Compound & Symmetry & System & Functional & Remark & Volume [A^3/atom] & expt. \\
\hline
YRuSi & P4/nmm, No. 129 & - & PET-OMat-S (machine-learned potential) & - & 19 & - \\
Ba₃Sr₃P₃ICl₂ & Cm, No. 8 & - & HSE & - & 35 & - \\
ZrAgSn & I4mm, No. 107 & - & r2SCAN+D3(BJ)-ATM & - & 21 & - \\
AlBN₂ & P-4m2, No. 115 & - & TPSS & - & 8 & - \\
zinc selenide & - & - & PET-OMat-S (machine-learned potential) & - & 24 & volume 22.55 Å³/atom (diffraction) \\
ordered Mg₀.₅Zn₀.₅S & P-4m2, No. 115 & - & GGA-PBEsol & - & 21 & - \\
TlGa₃Al₂P₆ & P3m1, No. 156 & - & SevenNet-0 (machine-learned potential) & - & 22 & - \\
ScSbNi₂O₆ & R3, No. 146 & ε_biax = -1% in the (11-20) plane & HSE & not the ground state & 11 & - \\